DFT results

compound & space group & system & expt. & method & remark & result \\
\hline
NiFe & P2/m & - & NiFe (tetrataenite, P4/mmm): density 8.275 g/cm³ (calculated from cell) & PBE & - & cell length a 4.397 Å; cell length b 2.522 Å; unit cell dimension c 8.352 Å; density 8.337 g/cm3; ⟨d_NN⟩ 2.498 Å; β (conventional cell) 99.80 ° \\
SrAgNiAs2 & I-4m2 & - & - & PBEsol & - & cell length a 4.255 Å; unit cell dimension c 10.57 Å; density 7.010 g/cm3; ⟨d_NN⟩ 2.670 Å; d_min(Sr–first shell) 3.275 Å; maximum first-shell Sr–neighbour separation r_max 3.393 Å \\
Ge2SSe & Pmn21 & +1.6% biaxial strain in the (010) plane & - & rev-vdW-DF2 & - & cell length a 3.850 Å; cell length b 10.74 Å; unit cell dimension c 4.423 Å; density 4.656 g/cm3; ⟨d_NN⟩ 2.516 Å; d_min(S–first shell) 2.441 Å \\
W2MoSi6 & C2/m & +1.2% uniaxial strain along [001] & - & PBE & - & cell length a 8.505 Å; cell length b 3.218 Å; unit cell dimension c 9.793 Å; density 8.481 g/cm3; ⟨d_NN⟩ 2.604 Å; d_min(W–first shell) 2.630 Å \\
Cu2InAlO4 & C2/m & - & - & r²SCAN & - & cell length a 11.55 Å; cell length b 3.053 Å; unit cell dimension c 5.418 Å; density 5.845 g/cm3; ⟨d_NN⟩ 1.893 Å; β (conventional cell) 98.18 ° \\
LiVF4 & I41md & - & - & PBEsol & - & cell length a 6.508 Å; unit cell dimension c 6.069 Å; density 3.459 g/cm3; ⟨d_NN⟩ 1.916 Å; d_min(F–first shell) 1.885 Å; maximum first-shell F–neighbour separation r_max 2.165 Å \\
rhombohedral dichromium triselenide & - & - & a = 6.25, c = 17.28 Å (diffraction); Cr2Se3 (M (monoclinic, I2/m), C2/m): density 5.84 g/cm³ (X-ray density) & PBE & - & cell length a 6.345 Å; unit cell dimension c 17.61 Å; density 5.531 g/cm3; ⟨d_NN⟩ 2.523 Å \\
Lu2Hf2Ni3As8 & P-4m2 & - & - & PBE & - & cell length a 3.881 Å; unit cell dimension c 17.67 Å \\
HgZnSe2 & P3m1 & P3m1 order with 25% unlike pairs & - & r²SCAN & - & cell length a 4.171 Å; unit cell dimension c 13.85 Å; density 6.746 g/cm3; ⟨d_NN⟩ 2.530 Å \\
HfTi2V2N5 & R-3m & - & - & r²SCAN & - & cell length a 3.028 Å; unit cell dimension c 36.31 Å; density 7.707 g/cm3; ⟨d_NN⟩ 2.112 Å; d_min(Hf–first shell) 2.177 Å; maximum first-shell Hf–neighbour separation r_max 2.177 Å \\
In3PAsBi & Imm2 & - & - & PBEsol & - & cell length a 4.392 Å; cell length b 4.393 Å; unit cell dimension c 18.76 Å; density 6.049 g/cm3; ⟨d_NN⟩ 2.658 Å \\
RuCo2Ni2Si10 & R3m & at 1.5 GPa & - & PBEsol & - & cell length a 3.770 Å; unit cell dimension c 47.50 Å; density 5.258 g/cm3; ⟨d_NN⟩ 2.293 Å; d_min(Ni–first shell) 2.297 Å; maximum first-shell Ni–neighbour separation r_max 2.385 Å \\
W3Re & Immm & +1.6% uniaxial strain along [010] & - & r²SCAN & - & cell length a 3.136 Å; cell length b 4.532 Å; unit cell dimension c 8.885 Å; density 19.40 g/cm3; ⟨d_NN⟩ 2.712 Å; d_min(W–first shell) 2.705 Å \\
Ba3Mn2O7 & I4/mmm & - & - & PBE+U & - & cell length a 4.038 Å; unit cell dimension c 21.13 Å \\
GeSiO4 & P-6m2 & - & - & r²SCAN & - & cell length a 5.415 Å; unit cell dimension c 8.838 Å; density 2.438 g/cm3; ⟨d_NN⟩ 1.630 Å \\
rutile (titania) & - & +1.5% uniaxial strain along [001] & unstrained TiO2 (rutile type, P42/mnm): a = 4.6, c = 2.94 Å; unstrained TiO2 (rutile, P42/mnm): density 4.1 g/cm³ (powder) & PBEsol & - & cell length a 4.568 Å; unit cell dimension c 2.983 Å; density 4.262 g/cm3; ⟨d_NN⟩ 1.954 Å; d_min(O–first shell) 1.954 Å; maximum first-shell O–neighbour separation r_max 1.968 Å \\
VW2N3 & Amm2 & - & - & r²SCAN & - & cell length a 2.797 Å; cell length b 2.834 Å; unit cell dimension c 14.63 Å; density 13.19 g/cm3; ⟨d_NN⟩ 2.134 Å; d_min(N–first shell) 2.118 Å \\
body-centered cubic zirconium & - & at 0.5 GPa & Zr (β, Im-3m) at ambient pressure: density 6.41 g/cm³ (high-temperature phase); Zr (β, bcc, Im-3m) at ambient pressure: a = 3.61 Å (high-temperature phase) & r²SCAN & - & cell length a 3.573 Å; density 6.642 g/cm3; ⟨d_NN⟩ 3.094 Å; d_min(Zr–first shell) 3.094 Å; maximum first-shell Zr–neighbour separation r_max 3.094 Å; change in cell volume -0.555 % \\
Ca2MoFeSi2 & P-4m2 & at 1.5 GPa & - & PBEsol & - & cell length a 3.906 Å; unit cell dimension c 7.497 Å; density 4.184 g/cm3; ⟨d_NN⟩ 2.634 Å; d_min(Ca–first shell) 2.946 Å; maximum first-shell Ca–neighbour separation r_max 3.213 Å \\
Ba5Fe2RuO10 & I4/mmm & - & - & PBE+U & - & cell length a 5.587 Å; unit cell dimension c 19.11 Å \\
Mn2FeCo & P4mm & +0.75% biaxial strain in the (110) plane & - & PBE & - & cell length a 2.818 Å; unit cell dimension c 5.822 Å; density 8.070 g/cm3; ⟨d_NN⟩ 2.439 Å; d_min(Mn–first shell) 2.446 Å; maximum first-shell Mn–neighbour separation r_max 2.508 Å \\
BaSrHfTiO6 & Pmmm & - & - & PBEsol & - & cell length a 4.053 Å; cell length b 5.687 Å; unit cell dimension c 5.691 Å; density 6.928 g/cm3; ⟨d_NN⟩ 2.153 Å; d_min(O–first shell) 1.954 Å \\
MnFeCo6 & P4/mmm & -1.6% biaxial strain in the (110) plane & - & PBEsol & doubtful & cell length a 3.448 Å; unit cell dimension c 6.836 Å; density 9.491 g/cm3; ⟨d_NN⟩ 2.408 Å; d_min(Co–first shell) 2.408 Å; maximum first-shell Co–neighbour separation r_max 2.468 Å \\
Tb2PrCo2Ge3 & Cmcm & - & - & PBE & - & cell length a 4.196 Å; cell length b 10.72 Å; unit cell dimension c 14.20 Å \\